- ZrWS2Te2 (P3m1), cell parameters taken from TiWS2Te2: r2SCAN+rVV10 (remark: without LO-TO splitting) highest zone-center phonon frequency 393 cm⁻¹
- K2AgRhF6 (Fm-3m): DD-r2SCANH (remark: doubtful: the step to a band edge, which was taken from another method's bands, may not hold here) computed smallest direct gap 5.538 eV
- Fe2Si (P-3m1), +0.75% shear strain between [0001] and [11-20]: PBEsol+SOC density of states within about 0.2 eV of the Fermi level 0.587 states/eV per atom, largest spin moment on one atom 2.516 μB, largest orbital moment on one atom, in size 0.044 μB
- La3InO (P4/mmm): MACE-MPA-0 (machine-learned potential) lowest optical phonon at the zone centre (negative if imaginary) 66.36 cm⁻¹
- Hf3SnO8 (I-42m): r²SCAN static dielectric constant 93.3 [observed: Hf3SnO8 (alloy, Pbcn): static permittivity = 13 (dielectric measurement)]
- Cr2GaB (P63/mmc): HSE formation energy 0.39 eV per atom
- MgTiTeO6 (P312): r²SCAN (remark: without LO-TO splitting) highest zone-center phonon frequency 687 cm⁻¹
- C49 TiSi2: PBEsol+DMFT largest lasting moment of a d shell in the paramagnet 0.051 μB, largest instantaneous moment of a d shell 1.633 μB, mass enhancement of the quasiparticles 1.100
- ordered In0.2Al0.8P (R3m), P = 4.5 GPa: GGA-PBEsol volume 20.4 Å³ per atom
- In4NAs3 (P3m1), at 6 GPa: MACE-MPA-0 (machine-learned potential) (remark: without LO-TO splitting) highest zone-center phonon frequency 528 cm⁻¹
- Sc4RhIn (P4/mmm): r2SCAN+D3(BJ) density of states within about 0.2 eV of the Fermi level 0.469 states/eV per atom, spin polarisation near the Fermi level 4.86 %, largest spin moment on one atom 0.566 μB
- SnGe (P-3m1): r²SCAN density of states within about 0.2 eV of the Fermi level 0.189 states/eV per atom, mean Fermi velocity 4.433 10⁵ m/s
- NaCu3O2 (P2): GGA-PBEsol volume 14.1 Å³ per atom
- IrAg2CuAl4 (P3m1), uniaxially strained by +0.8% along [11-20]: rev-vdW-DF2 computed band gap 0.00 eV
- Ag3AuSe2 (R32), -1% uniaxial strain along [11-20]: PET-MAD-S 1.6 (machine-learned potential) energy relative to the unstrained cell 0.184 meV/atom, uniaxial stress, positive in tension -0.214 GPa
- Ru2Co2Ni (P2/m), biaxially strained by -3% in the (001) plane, cell otherwise fixed: CHGNet 0.3.0 (machine-learned potential) energy relative to the unstrained cell 40.11 meV/atom, mean in-plane stress, positive in tension -18.94 GPa
- Sc2Co3Ga (R-3m), uniaxially strained by -0.5% along [1-100]: PET-OMat-S (machine-learned potential) lowest optical phonon at the zone centre (negative if imaginary) 100.7 cm⁻¹
- Hf2SnSSe5 (Cm), +1% uniaxial strain along [010]: r2SCAN+D3(BJ) lattice constant a 6.522 Å, lattice constant b 11.37 Å, lattice constant c 6.218 Å, density 6.502 g/cm³, mean distance to the nearest neighbour 2.625 Å, shortest distance from Hf to its first shell of neighbours 2.524 Å
- MoIr2Al (P4/mmm): GGA-PBEsol volume 14.0 Å³ per atom
- BeGeN2 (I-42d): HSEsol computed smallest direct gap 4.416 eV [observed: BeGeN2 (Pmc21): band gap = 4.9 eV (powder, diffuse reflectance)]
- CdHgZnS3 (Pmm2): Stillinger-Weber (force field) shear modulus (Hill average) 26.84 GPa, Young's modulus (Hill average) 71.13 GPa, Poisson's ratio (Hill average) 0.325, longitudinal speed of sound in a polycrystal 4.268 km/s, transverse speed of sound in a polycrystal 2.173 km/s, elastic Debye temperature 254.5 K
- Bi4Sb2Se3 (P-3m1): rVV10 bulk modulus 43 GPa
- Mg2Zn3CdSe4Te2 (Cm): PET-OMAD-S (machine-learned potential) shear modulus (Hill average) 17.65 GPa, Young's modulus (Hill average) 47.20 GPa, highest zone-centre vibration of the computed cell 310.9 cm⁻¹, energy of mixing from MgZn2Se2Te and MgCd2Se2Te in the P3m1 structure 1.920 meV/atom, Poisson's ratio (Hill average) 0.337, longitudinal speed of sound in a polycrystal 3.853 km/s
- ZrAl7 (Fm-3m): GGA-PBEsol (remark: without LO-TO splitting) highest zone-center phonon frequency 341 cm⁻¹